Computed values

We ran DFT-r2SCAN on a nanosheet of SnMoSe$_3$Te (Pm) (N = 2 layers) and found that its DOS within ~0.2 eV of E$_F$ is 0.410 states/eV per atom.

When a (010)-oriented surface of In$_2$SnTeO$_8$ (Cmmm) (7.0 Å thick film) is calculated with DFT-PBEsol, the electron affinity (EA) is 6.32 eV.

We ran DFT-r2SCAN on the (001) surface of YGe (I41/amd) (5.3 Å film) (remark: doubtful) and found that its workfunction is 2.66 eV.

We ran SOGGA11-X on the Lu$_{\mathrm{Bi}}$ defect in Ba$_2$BiTaO$_6$ (R$\bar{3}$) (1 of 4 replaced) and found that its computed largest eigenvalue gap in the neighborhood of the Fermi level is 5.579 eV and its computed HOMO-LUMO energy gap ΔE$_{HL}$ is 5.579 eV. As measured, Ba2BiTaO6 (R-3) has a band gap of 3.2 eV (film, 40 nm, optical absorption).

When the neutral V$_{\mathrm{H}}$ defect in Cs$_2$NaMnH$_6$ (P$\bar{3}$m1) (relative to the pure elements, supercell of 30 atoms) is calculated with GAM (remark: doubtful), the formation energy E$_f$ is -0.19 eV.

When Pt2NiAgAl6 (P3m1) is calculated with PET-OMat-S (machine-learned potential), the volume per atom is 16.0 Å³ per atom.

We ran HISS on the (001) surface of Mg2Si (Pnma) (12.0 Å film) and found that its DOS within ~0.2 eV of E$_F$ is 0.082 states/eV per atom.

When CuCd2GaS4 (I-42m) is calculated with DFT-PBEsol, the computed VBM–CBM gap is 0.63 eV.

When the (11-20) surface of VMo2C2 (R-3m) (5.9 Å film) is calculated with r²SCAN+SOC (remark: doubtful: it includes the strain energy of another functional's geometry), the surface energy σ is 3.05 J/m².

When CaNi$_2$Zn$_3$ (P6/mmm) is calculated with DFT-PBEsol (remark: doubtful), the DOS within ~0.4 eV of E$_F$ is 0.460 states/eV per atom.

When Cd$_3$Hg$_2$S$_2$Se$_3$ (R3m) is calculated with DFT-PBEsol, the enthalpy of formation is -0.44 eV per atom.

We ran DFT-r2SCAN on the neutral Al$_{\mathrm{Zr}}$ defect in Sc$_2$ZrAl$_6$ (P6/mmm) (relative to the pure elements, supercell of 54 atoms) and found that its formation energy E$_f$ is 1.75 eV.